Calculated properties

compound, space group, experiment, theory, result
trigonal CaIO6Y, P-31c, -, r²SCAN, ⟨V_Bader⟩(Ca) 12.7 Å^3; ⟨V_Bader⟩(Y) 12.9 Å^3; ⟨V_Bader⟩(I) 8.3 Å^3; ⟨V_Bader⟩(O) 15.4 Å^3
cubic CoMnTi2, Fm-3m, -, r²SCAN, shortest Ti–Co bond length 2.56 Å; shortest Ti–Mn bond length 2.56 Å
cubic Ga12RhSc4, Im-3m, -, r²SCAN, shortest Rh–Ga bond length 2.43 Å; smallest gallium–gallium separation d_min 2.70 Å; shortest Sc–Ga bond length 2.94 Å
orthorhombic As3Ca2Cu2, Cmcm, -, r²SCAN, electronic density of states at the Fermi level N(EF) 0.32 per eV per atom
CaBiFeO5, P21/c, -, r2SCAN+U, electron band mass 0.72 mₑ
CuCr2Te4, Fd-3m, "saturation moment per atom = 0.704 μB (spinel, 4 K)", r2SCAN+rVV10, saturation magnetisation μ_0M_s 0.37 T; P(EF) 39 %
CrB-type AlHf, -, formation enthalpy = -79.79 kJ/mol (direct synthesis calorimetry), r²SCAN, heat of formation -0.45 eV atom⁻¹
tetragonal Mo4Nb3, I4/mmm, -, r²SCAN, imaginary dielectric function ε2 (interband only) at 3 eV 20; imaginary dielectric function ε2 (interband only) at 5 eV 20
monoclinic Cs2Se3Sn, C2/m, -, r2SCAN+rVV10, ⟨V_Bader⟩(Cs) 40.7 Å^3; ⟨V_Bader⟩(Sn) 21.6 Å^3; ⟨V_Bader⟩(Se) 44.0 Å^3
Mg2Ir2Sn, Immm, -, r²SCAN, CIE L* 74; a* (CIELAB colour) 3; yellowness (b*) 5; metric chroma C*ab 6
Mg2NiBr6, C2/m, -, r2SCAN+U+rVV10, heat of formation -1.35 eV atom⁻¹
wurtzite MnO, -, "MnO (manganosite, Fm-3m): refractive index = 2.16 (at 589 nm); MnO (rocksalt, Fm-3m): electronic permittivity = 4.85 (single crystal, infrared reflectivity up to 8000 cm-1)", r2SCAN+U shifted to the HSE06 gap, refractive index n (λ → ∞) 2.00; optical dielectric constant 3.99; n(589 nm) 2.12; Δn(λ → ∞) 0.004; birefringence Δn at 589 nm 0.068; lowest photon energy with direct absorption coefficient α_dir ≥ 1 μm⁻¹ 2.09 eV